DFT results

Q: What does HSE06 give for tetragonal Ba2SnBi5 (space group No. 107)?
A: The volume is 34.2 A^3/atom.

Q: What does MACE-MPA-0 (machine-learned potential) give for triclinic Zr3VTa6Si8 (space group No. 1)?
A: The volume is 16.5 A^3/atom.

Task: estimate the PBEsol result for monoclinic Zr2IrNiGe4 (space group No. 6) (uniaxial strain ε = +3% along [001]).
Answer: volume 17.0 A^3/atom

Task: estimate the HSE06 result for trigonal IrCu4Ag (space group No. 156) (uniaxial strain ε = +1% along [11-20]).
Answer: volume 13.5 A^3/atom

Q: What does PBEsol give for tetragonal Ir2Co4PtGeSi4 (space group No. 107)?
A: The volume is 11.9 A^3/atom.

Experimentally, C12H12S4 (P21/c) at ambient pressure has a volume of 10.66 Å³/atom (296 K, diffraction).
Q: What does r²SCAN+D3(BJ) give for C12H12S4 (space group P21/c) (at 8 GPa)?
A: The volume is 7.9 A^3/atom.

Q: What does r2SCAN give for orthorhombic Nb2PtPd3 (space group No. 25) (biaxially strained by +0.75% in the (100) plane)?
A: The volume is 15.8 A^3/atom.

Q: What does r²SCAN+D3(BJ) give for orthorhombic O (space group No. 67)?
A: The volume is 11.8 A^3/atom.

Measurements on NiSi2 (Fm-3m) find a volume of 13.17 Å³/atom (diffraction).
Task: estimate the r2SCAN result for NiSi2 (space group Fm-3m).
Answer: volume 13.0 A^3/atom

Task: estimate the PET-OMat-S (machine-learned potential) result for trigonal Ti6In2N (space group No. 164) (under an applied pressure of 3 GPa).
Answer: volume 16.0 A^3/atom

Experiment gives LaSb (Fm-3m) a volume of 33.93 Å³/atom (diffraction).
Q: What does BEEF-vdW give for LaSb (space group P4/mmm)?
A: The volume is 31.5 A^3/atom.

Task: estimate the PBEsol result for tetragonal VFe2Ni3 (space group No. 123) (biaxially strained by +0.8% in the (001) plane).
Answer: volume 11.0 A^3/atom

In the lab, C10H8N2S (P-1) at ambient pressure shows a volume of 10.49 Å³/atom (120 K, diffraction).
Q: What does rVV10 give for triclinic C10H8N2S (space group No. 2) (under an applied pressure of 3 GPa)?
A: The volume is 8.8 A^3/atom.

Task: estimate the r2SCAN result for tetragonal CrO (space group No. 131).
Answer: volume 11.6 A^3/atom

Task: estimate the PBEsol result for monoclinic Hf5Zr3Pt2Cu2 (space group No. 8) (under an applied pressure of 1.5 GPa).
Answer: volume 18.6 A^3/atom

In the lab, Ag5Te2Cl (P21/c) shows a volume of 22.66 Å³/atom (diffraction).
Task: estimate the PBEsol result for Ag5Te2Cl (space group C2/m) (remark: doubtful: it relaxed to a cell whose proportions differ from the given one's by over 8%).
Answer: volume 23.2 A^3/atom